When the B interstitial (B_i) in orthorhombic CaLu2O4 (space group Pnma, #62) is calculated with r2SCAN meta-GGA, the binding energy of one added B atom is -3.61 eV, the volume that one added B atom takes up is 11.7 Å³ and the change of the cell's net moment with one B atom added is 1 μB.
Experiment gives Zn3Ta2O8 (C2/c) a band gap of 4.5 eV (powder, UV-Vis diffuse reflectance). We ran QSGW on monoclinic Zn3Ta2O8 (space group C2/c, #15) and found that its least direct gap by QSGW is 7.18 eV.
When monoclinic Rb2Ti2Se5 (space group C2/m, #12) is calculated with r²SCAN+rVV10, the bulk modulus is 23 GPa.
We ran r2SCAN meta-GGA on a neutral Co vacancy in Fe3Co4Ga (space group P4/mmm) (Co-rich) and found that its formation energy is 1.80 eV.
When orthorhombic MgGa2SiN4 (space group Pmn21, #31) (reaction: uptake_O2) is calculated with the RPA on a reaction (on r²SCAN's orbitals, with some energies from r²SCAN) (remark: from its rivals), the energy given off on taking up O2 by the RPA is 7.31 eV per molecule.
When monoclinic zinc tungstate (space group P2/c, #13) is calculated with DFT (PBEsol), the net magnetic moment is 0.00 μB/atom.
When the Ga interstitial (Ga_i) in trigonal Hf3C2N (space group P-3m1, #164) is calculated with r2SCAN meta-GGA (remark: with one N atom pushed out of its site, with the framework broken), the binding energy of one added Ga atom is -8.15 eV.
We ran r2SCAN meta-GGA on the (31-1) surface plane of monoclinic Fe3Pd4 (space group C2/m, #12) and found that its work function is 4.68 eV.
Experiment gives GeP (C2/m) a band gap of 0.9 eV. When monoclinic germanium phosphide is calculated with HSE06 hybrid DFT, the calculated band gap is 1.50 eV.
We ran HSE06 hybrid DFT on hexagonal lanthanum magnesium hexaaluminate (space group P63mc, #186) and found that its volume is 9.3 Å³/atom.
We ran r²SCAN+U, scaled to measurement on CaSi2O5 (space group P-1) and found that its energy of Mn²⁺'s emission from r2SCAN+U is 2.27 eV.
We ran r²SCAN+rVV10 on orthorhombic NaAgSb2 (space group Cmcm, #63) and found that its formation energy is -0.11 eV/atom.
When the (2-1-16) surface plane of rhombohedral LuMg2SbO6 (space group R3, #146) is calculated with r2SCAN meta-GGA, the surface energy is 1.69 J/m2.
When rhombohedral AlGePo (space group R-3m, #166) is calculated with r2SCAN meta-GGA, the shear modulus is 15 GPa and the Young's modulus is 37 GPa.
We ran HSE06 hybrid DFT on orthorhombic Na2PdS2 (space group Cmc21, #36) and found that its calculated least direct gap is 2.61 eV and its calculated band gap with spin-orbit coupling is 2.04 eV.
When tellurium dissolved at low concentration in monoclinic Nb2Mo2C3 (space group C2/m, #12) is calculated with r2SCAN meta-GGA, the heat of solution of Te is 4.62 eV, the heat of solution of Te at saturation is 5.09 eV and the change of volume by one atom of Te is 7.9 Å³.
We ran r2SCAN meta-GGA on phosphorus dissolved at low concentration in B20 nickel monosilicide and found that its heat of solution of P is 0.80 eV, its heat of solution of P at saturation is 1.09 eV and its change of volume by one atom of P is 1.5 Å³.
When Ag2CdSiS4 (space group I-42m) is calculated with r²SCAN+rVV10, the formation energy is -0.55 eV/atom.
We ran r2SCAN meta-GGA on orthorhombic Na5YO4 (space group Immm, #71) and found that its net magnetic moment is 0.00 μB/atom.
When the (111) surface plane of cubic Hf6Ni7Al16 (space group Fm-3m, #225) (ISPIN = 1) is calculated with r2SCAN meta-GGA, the surface energy is 1.93 J/m2.
When tetragonal LiAg2PS4 (space group I-42m, #121) is calculated with an optimally tuned hybrid with spin-orbit coupling, the calculated band gap is 3.30 eV.
We ran r2SCAN meta-GGA on the (001) surface plane of tetragonal ScPd7Si2 (space group I4/mmm, #139) and found that its surface energy is 1.60 J/m2.
When monoclinic YFeAl4 (space group P21/m, #11) is calculated with r2SCAN meta-GGA, the net magnetic moment is 0.00 μB/atom.
When Zn2SnO4 (space group P4122) is calculated with G0W0@r²SCAN, before the exciton, the calculated band gap by G0W0, before the exciton is 3.71 eV.
When the (110) surface plane of orthorhombic CuHg2InS4 (space group Pmn21, #31) is calculated with the study of adsorption in HSE06+D4 (starting from r²SCAN+rVV10's structures), the adsorption energy of C by HSE06+D4 is 4.90 eV.
We ran the study of doping limits (r²SCAN+rVV10, against HSE06's band edges) on chalcopyrite silver aluminum sulfide and found that its n-type doping limit below the conduction-band bottom is 1.21 eV, its p-type doping limit above the valence-band top is -0.01 eV and its higher doping limit is 1.21 eV.
When Ba2ZnMoO6 (space group Fm-3m) is calculated with r2SCAN meta-GGA, the depth of the self-trapped electron's level is 1.18 eV, the electron self-trapping energy is 0.36 eV and the self-trapping energy of an electron on a metal or metalloid is 0.36 eV.
We ran HSE06 with spin-orbit coupling where it matters, at 300 K on Cu2ZnGeTe3Se (space group Cm) and found that its density-of-states mass of the holes in HSE06 is 0.36 mₑ.
When the (0001) surface plane of trigonal tin(IV) selenate (space group P-3, #147) (against: water) is calculated with r2SCAN meta-GGA, the semilocal ionisation energy is 9.60 eV and the semilocal electron affinity is 6.77 eV.
We ran HSE06, with the vacuum from r²SCAN on the (001) surface plane of tetragonal Ba3Er2O5I2 (space group I4/mmm, #139) (remark: 4f levels left out) and found that its ionisation energy by HSE06 at the most stable face is 7.14 eV and its electron affinity by HSE06 is 2.12 eV.
When monoclinic Sc2GeTe4 (space group C2/m, #12) is calculated with r²SCAN+rVV10, the formation energy is -1.00 eV/atom.
When hexagonal TiMnSn4 (space group P6222, #180) is calculated with r2SCAN meta-GGA, the density is 7.33 g/cm³, the energy above competing phases is 36 meV/atom, the cohesive energy is 3.60 eV/atom and the states at Fermi level is 0.43 per eV per atom.